Computed values

## W3Cr2 [P4/mmm, No. 123]
PBEsol results
elastic stiffness constant C33: 518.7 GPa
elastic stiffness constant C44: 113.7 GPa
Poisson's ratio ν_H in the Hill approximation: 0.309
polycrystalline longitudinal sound velocity: 5.550 km/s
aggregate shear-wave velocity V_S: 2.919 km/s
Debye temperature from elastic constants: 403.9 K

## Ni5SiSe2, two-dimensional crystal
r²SCAN+rVV10 results
E_vac − E_F: 4.80 eV

## ordered In0.5Al0.5P0.25As0.75 [Pmm2, No. 25], Si substituting for P (Si_{P}), 1 of 4 replaced
HSE06 results
calculated largest gap near E_F: 1.523 eV
calculated E_gap (HOMO-LUMO): 0.000 eV

## AgAlSe2(101) surface [P42/m, No. 84], slab thickness = 17.2 Å
LDA results
remark: doubtful: it includes the strain energy of another functional's geometry
surface energy γ: 0.37 J m-2

## Ca3ZnAl3Sn2 [P-62m, No. 189]
SCAN+rVV10 results
D(E) averaged from about 0.2 eV below to about 0.2 eV above E_F: 0.372 states/eV per atom

## TiSe [P-6m2, No. 187]
r2SCAN results
unit-cell parameter a: 3.418 Å
unit cell dimension c: 3.380 Å

## fergusonite LaNbO4 [C2/c], Ga substituting for Nb, 1 in 4
DD-RSH-CAM results
remark: doubtful
calculated largest gap near E_F: 3.807 eV
lab value: undoped LaNbO4 (monoclinic fergusonite, C2/c): band gap 4.35 eV (powder, UV-vis diffuse reflectance)

## Fe6In2B [P-62m, No. 189]
LDA results
D(E) averaged from about 0.4 eV below to about 0.4 eV above E_F: 0.888 states/eV per atom
spin polarisation of the electronic states near the Fermi level: -42.07 %
maximum site-projected spin moment: 2.253 μB
magnetocrystalline anisotropy per atom (positive favours an easy axis over an easy plane): -0.053 meV atom⁻¹
K_u: -0.684 MJ/m³
m_L (most magnetic element): 0.057 μB

## MoMnFeAl [P4mm, No. 99], Cu substituting for Mn (Cu_{Mn}), 1 of 8 replaced
HSE06 results
substitution energy E_sub: -0.50 eV

## TaPd3(0001) surface [P63/mmc, No. 194], slab thickness = 11.5 Å
HSE06 results
D(E) averaged from about 0.2 eV below to about 0.2 eV above E_F: 0.318 states/eV per atom

## Cu5Al2Si(100) surface [I4/mmm, No. 139], slab thickness = 3.8 Å
HSE06 results
calculated band gap: 0.00 eV

## YCu2Zn(100) surface [Pnma, No. 62], slab thickness = 10.2 Å
HSE12+SOC results
D(E) averaged from about 0.2 eV below to about 0.2 eV above E_F: 0.285 states/eV per atom

## Sc4IrCu2Zn [R-3m, No. 166]
MACE-MPA-0 (machine-learned potential) results
isotropic shear modulus μ (Hill approximation): 47.50 GPa
polycrystalline Young's modulus (Hill): 121.8 GPa
elastic stiffness constant C11: 158.0 GPa
elastic stiffness constant C12: 61.23 GPa
elastic stiffness constant C13: 55.18 GPa
elastic stiffness constant C33: 177.9 GPa

## Sr4In2Ga(10-11) surface [R-3m, No. 166], slab thickness = 9.5 Å
r2SCAN results
surface energy γ: 0.67 J m-2

## Sr2CuO3 [Immm], V substituting for Sr, 1 in 10
HSE06 results
remark: doubtful: the cells may be in different spin or electronic states, so their differences needn't come from the stated change
D(E) averaged from about 0.4 eV below to about 0.4 eV above E_F: 0.015 states/eV per atom

## Hf2V3Pt [R-3m, No. 166]
HSE06 results
D(E) averaged from about 0.4 eV below to about 0.4 eV above E_F: 0.578 states/eV per atom